DFT results

Mn$_9$Zn$_7$Sb$_8$ in Fm-3m was studied in DFT-PBE, where its net magnetic moment μ equals 0.7 μB/atom.

Within PBE+U, Eu$_3$CrB$_7$ in Cmcm is found to have a net magnetic moment μ of 1.8 μB/atom.

Within DFT (r2SCAN), TiBiFe2O6 in R3 is found to have a net magnetic moment μ of 0.0 μB/atom.

Within DFT-PBEsol, GdBi$_2$O$_4$I in P4/mmm (external pressure of 4 GPa) is found to have a net magnetic moment μ of 0.9 μB/atom.

Within vdW-DF-C09, Ni$_3$Cu$_4$ in I4/mmm is found to have a net magnetic moment μ of 0.1 μB/atom.

Within hybrid DFT (HSE06), Sn2HfRuO6 in P4/mmm (on the lattice of Sn2HfZrO6) is found to have a net magnetic moment μ of 0.2 μB/atom.

Within DFT-PBEsol, GdB$_{12}$ in Fm-3m (+2% strain along the [110] axis, no transverse cell relaxation) is found to have a net magnetic moment μ of 0.5 μB/atom.

An isolated sheet of CoPtBr$_4$ was studied in DFT-PBE, where its net magnetic moment μ equals 0.5 μB/atom.

Ni$_3$Pd in P-6m2 was studied in DFT-PBE, where its net magnetic moment μ equals 0.6 μB/atom. In experiments on Ni0.75Pd0.25 (alloy, Fm-3m), the saturation moment per atom is 0.59 μB.

Within LDA (VWN), MnFePtPd in Cmmm is found to have a net magnetic moment μ of 1.7 μB/atom.

In$_2$Ti$_3$VO$_9$ in C2/m was studied in PBE+U, where its net magnetic moment μ equals 0.1 μB/atom.

cubic Rb$_2$KFeF$_6$ was studied in DFT-PBEsol, where its net magnetic moment μ equals 0.5 μB/atom.

Within DFT (LDA), Cs$_2$DyCuCl$_6$ in Fm-3m is found to have a net magnetic moment μ of 0.5 μB/atom.

Within DFT-PBEsol, CrAl3 in Pm-3m is found to have a net magnetic moment μ of 0.6 μB/atom.

Within PBE+U, Ni$_2$AsO$_5$ in I4$_1$/amd is found to have a net magnetic moment μ of 0.4 μB/atom.

Within DFT-PBE, LaMn$_9$P$_4$ in I4/mcm is found to have a net magnetic moment μ of 0.1 μB/atom.

Within PBE+U, Na$_2$Li$_3$NiF$_8$ in C2/m is found to have a net magnetic moment μ of 0.2 μB/atom.

Within DFT-PBEsol, MgMn$_2$Te$_3$ in P-3m1 is found to have a net magnetic moment μ of 0.0 μB/atom.

MnO in I-4m2 was studied in HSEsol, where its net magnetic moment μ equals 0.0 μB/atom.

NiO in R-3m (biaxially strained by -1.5% in the (0001) plane) was studied in AM05+U, where its net magnetic moment μ equals 0.0 μB/atom.

Co$_2$GeSi in P4/mmm (external pressure of 8 GPa) was studied in BLYP, where its net magnetic moment μ equals 0.2 μB/atom.

Within BLYP, Na$_2$VF$_6$ in C2/m is found to have a net magnetic moment μ of 0.1 μB/atom.

Co$_3$Pt$_2$Cu$_3$ in P-4m2 was studied in DFT-PBE, where its net magnetic moment μ equals 0.8 μB/atom.

Within rev-vdW-DF2, CoGe in Pm-3m is found to have a net magnetic moment μ of 0.4 μB/atom.